Simulation summary

compound & symmetry & case & method & volume [A^3/atom] & lab value \\
\hline
AlAuTa & I4mm & - & PBEsol & 16 & - \\
Bi2CaS4 & C2/m & - & r2SCAN & 29 & - \\
ilmenite-type LN & R-3 & - & rev-vdW-DF2 & 11 & volume = 11.26 Å³/atom (diffraction) \\
Ga4Al2Sb3As3 & P-4m2 & - & PET-OMat-S (machine-learned potential) & 27 & - \\
In2Al4N3As3 & P3m1 & - & r2SCAN+D3(BJ) & 18 & - \\
2H-YCuO2 & P63/mmc & +1% biaxial strain in the (0001) plane & r2SCAN+rVV10 & 15 & - \\
LaYO2Te & I4mm & - & r2SCAN & 21 & - \\
Al3NiRh2 & P-3m1 & - & PET-OMat-S (machine-learned potential) & 13 & - \\
AlCuIr2 & P4mm & - & PET-MAD-S 1.6 (machine-learned potential) & 13 & - \\
CaCdNaP & F-43m & - & r2SCAN & 23 & - \\
LaPd2Ti & P4/mmm & - & BEEF-vdW & 20 & - \\
SbS2 & C2/m & - & r2SCAN+D3(BJ) & 23 & - \\